DFT results

1. Ti3ZrSr4O12 (Pmmm), at 2 gigapascals: r²SCAN mean electron effective mass 0.66 electron masses
2. AlGaIn2O6 (R3), at 8 gigapascals: HSE06@PBE calculated smallest direct gap 4.248 eV
3. ordered CdTe0.5Se0.5 (P4mm): rev-vdW-DF2 formation energy -0.35 eV per atom
4. Hf2CaSrO6 (I-42m), lattice fixed to that of SrCaTi2O6: HSE06 calculated band gap 6.10 eV
5. zircon terbium orthovanadate: PBE+U volume 13.9 Å³ per atom [experiment: volume 13.58 Å³/atom (diffraction)]
6. GaSc2N3 (P-3m1), biaxially strained by +1% in the (0001) plane: PBE volume 11.1 Å³ per atom
7. AuCa2As (Fm-3m), +3% (110) biaxial strain, out-of-plane dimension fixed: HSE06 calculated smallest direct gap 0.303 eV
8. ordered CdS0.75Se0.25 (Cm), biaxially strained by -4.5% in the (001) plane: PBE (remark: doubtful) energy relative to the unstrained cell 24.97 meV/atom